Calculated properties

DFT-r2SCAN run on ordered PbGe0.5Sn0.5 in P-6m2 finished: DOS near E_F (about ±0.2 eV) = 0.390 states/eV per atom
PET-OMAD-S (machine-learned potential) run on rocksalt SnTe finished: bulk elastic modulus = 44 GPa; vs lab value: bulk modulus 45.7 GPa (cubic, single crystal, 80 K, from single-crystal elastic constants)
CHGNet 0.3.0 (machine-learned potential) run on GaAlN2 in Cm, -2.4% biaxial strain in the (100) plane finished: average volume per atom = 10.8 Å^3/atom
DFT-PBEsol run on calcium hafnium oxide CaHfO2 in R3m, at the lattice parameters of SrHfO2 finished: theoretical smallest direct gap = 0.541 eV
DFT-PBE run on intermetallic MgEu in Pm-3m, uniaxial strain ∥ [001]: -3% finished: total magnetic moment per atom = 3.58 Bohr magnetons per atom
DFT-PBEsol run on AlGa3P4 in P-43m, +2.4% biaxial strain in the (001) plane, other dimensions held finished: lowest zone-centre optic mode frequency (negative when imaginary) = 100.6 cm-1, mean high-frequency relative permittivity = 10.37, orientationally averaged refractive index in the long-wavelength limit = 3.220
MACE-MPA-0 (machine-learned potential) run on Mg4HfTiO8 in C2/m finished: bulk elastic modulus = 151 GPa
DFT-PBE run on intermetallic ScNi5 in P6/mmm, uniaxial strain ∥ [0001]: -2.4% finished: DOS near E_F (about ±0.2 eV) = 0.993 states/eV per atom, spin polarisation near the Fermi level = -25.17 %, maximum spin magnetic moment on a single atom = 0.394 Bohr magnetons, elastic strain energy = 7.093 meV atom⁻¹, applied uniaxial stress (σ > 0 for tension) = -7.018 GPa
SevenNet-l3i5 (machine-learned potential) run on potassium lithium tantalum oxide KLiTa2O6 in R3, (0001) in-plane biaxial strain of +1.5%, no out-of-plane cell relaxation finished: elastic strain energy = 5.087 meV atom⁻¹, half-trace of the in-plane stress tensor (compression negative) = 4.527 GPa
DFT-PBE run on lanthanum molybdenum iron germanide La2MoFeGe2 in P-4m2 finished: mass density = 7.242 g/cm³, mean nearest-neighbour (NN) spacing = 2.755 Å, lattice parameter a = 4.083 Å, cell parameter along the c axis = 7.907 Å, avg. NN distance at the Ge site (4 neighbors) = 2.589 Å
optB88-vdW run on Al3B5N8 in Imm2, at 1.5 GPa (remark: doubtful) finished: directionally averaged hole effective mass (harmonic mean) = 1.905 m_e
DFT-r2SCAN run on vanadium tungsten oxide VWO4 in Pc finished: total magnetic moment per atom = 0.17 Bohr magnetons per atom
DFT-PBE run on Sn2ZrS3Se3, two-dimensional structure, at the lattice parameters of TiSn2S3Se3 (remark: doubtful) finished: electron affinity = 5.66 eV
DFT-PBE run on lead zirconium niobium oxide Pb2ZrNbO6 in P4/mmm finished: DOS near E_F (about ±0.2 eV) = 0.360 states/eV per atom
DFT-PBEsol run on PbSiGe2 in P-4m2, -1% uniaxial strain along [110] finished: lattice parameter a = 4.137 Å, cell parameter along the c axis = 24.09 Å, mass density = 6.131 g/cm³, mean nearest-neighbour (NN) spacing = 2.518 Å, shortest bond length from Ge to its first coordination sphere = 2.443 Å, d_max from Ge to its first coordination shell = 2.688 Å
PBE+D3(BJ) run on t-Se (remark: doubtful: it relaxed to a cell whose proportions differ from the given one's by over 8%; without LO-TO splitting) finished: maximum zone-center phonon frequency (no LO-TO splitting) = 203 cm-1; vs lab value: highest zone-centre phonon 237 cm⁻¹ (Raman-active A1 mode)